With HSE06, we obtain for an isolated sheet of Zn2PBr (space group No. 156) (number of layers: 1) a calculated Eg of 1.21 eV.

With PBE, we obtain for the (11-20) surface of CdHgSSe (space group R3m) (6.4 Å film) a calculated Eg of 1.19 eV.

With rVV10, we obtain for AlB3N4 (space group No. 187) a calculated Eg of 3.30 eV.

When AlLaO3 (perovskite) is measured, the band gap is 5.6 eV (d-state bandgap). With WC, we obtain for cubic AlLaO3 (space group No. 221) a calculated Eg of 3.38 eV.

Calculations on GaAlIn2O6 (space group No. 146) with GW (G₀W₀@PBEsol) yield a calculated Eg of 3.72 eV.

In experiments on GaSe (P63/mmc), the band gap is 3.5 eV (film, doped, 1 layer, 77 K, scanning tunnelling spectroscopy). Calculations on an isolated sheet of beta-GaSe (4 layers thick) with MS2 yield a calculated Eg of 1.60 eV.

With HSE06, we obtain for a thin film exposing the (100) face of TiZrO4 (ca. 8 Å thick, outermost oxygen exchanged for sulfur) a calculated Eg of 4.19 eV.

Experiment gives YRbS2 (R-3m) a band gap of 4.04 eV (doped, band edge in photoluminescence excitation). With HSE06@PBE, we obtain for YRbS2(11-20) (space group No. 166) (4.1 Å thin film) a calculated Eg of 4.02 eV.